DFT results

| Compound | Space group | Case | Functional | Volume [Å³/atom] | lab value |
|---|---|---|---|---|---|
| Cs2LiIrC6N6 | Fm-3m | +3.6% biaxial strain in the (001) plane | DFT (LDA) | 19.0 | unstrained Cs2LiIrC6N6 (Fm-3m): volume = 19.25 Å³/atom (diffraction) |